[revPBE0] rhombohedral CdB2SiO6 (R-3, rhombohedral), at the lattice parameters of CdB2GeO6: calculated energy band gap = 6.12 eV
[OFR2] tetragonal Al7PSb6 (I-4m2, tetragonal): calculated energy band gap = 1.01 eV
[DD-RSH-CAM] trigonal lead dibromide (P3m1, trigonal): calculated energy band gap = 4.04 eV [lab value: PbBr2 (Pnma): optical gap 3.93 eV (8 K, two-photon excitation spectroscopy)]
[HSE06] trigonal LuBiO2S (P3m1, trigonal): calculated energy band gap = 3.20 eV
[MN15] rhombohedral ordered Ga0.25Al0.75N (R-3m, rhombohedral), ε_biax = -2% in the (0001) plane: calculated energy band gap = 6.95 eV [lab value: Ga0.25Al0.75N (alloy, wurtzite, P63mc): band gap 5.25 eV (film, 300 K, deep-UV photoluminescence)]
[optB88-vdW] monoclinic CsRb5Au2Br4 (C2/m, monoclinic), ε_biax = -1.5% in the (001) plane: calculated energy band gap = 3.29 eV
[HSE06] trigonal Cs3H2I (P-3m1, trigonal): calculated energy band gap = 3.68 eV
[HSE06] tetragonal RbZn4P2As (P4/mmm, tetragonal): calculated energy band gap = 0.96 eV
[DD-r2SCANH] triclinic Mg2ZnCd3O6 (P1, triclinic): calculated energy band gap = 3.04 eV
[HISS] triclinic Nb2O2IBr3 (P1, triclinic), under uniaxial strain of +1% in the [010] direction: calculated energy band gap = 2.11 eV
[HSE06] trigonal WNbAl10 (P312, trigonal): calculated energy band gap = 0.00 eV
[PBEsol] rhombohedral ordered In0.5Al0.5Sb (R3m, rhombohedral), under uniaxial strain of -0.8% in the [11-20] direction: calculated energy band gap = 0.31 eV
[rev-vdW-DF2] NbTeSe4 (C2/c): calculated energy band gap = 0.00 eV
[HSE06] tetragonal SrHg2Ge2 (I4/mmm, tetragonal), at the lattice parameters of SrHg2In2: calculated energy band gap = 0.00 eV
[LC-ωPBE] orthorhombic B3N2P (C222, orthorhombic), at a pressure of 1.5 GPa: calculated energy band gap = 7.50 eV
[GW (G0W0 from PBEsol)] LiNbO3-type lithium metatantalate: calculated energy band gap = 5.55 eV [lab value: band gap 4.7 eV]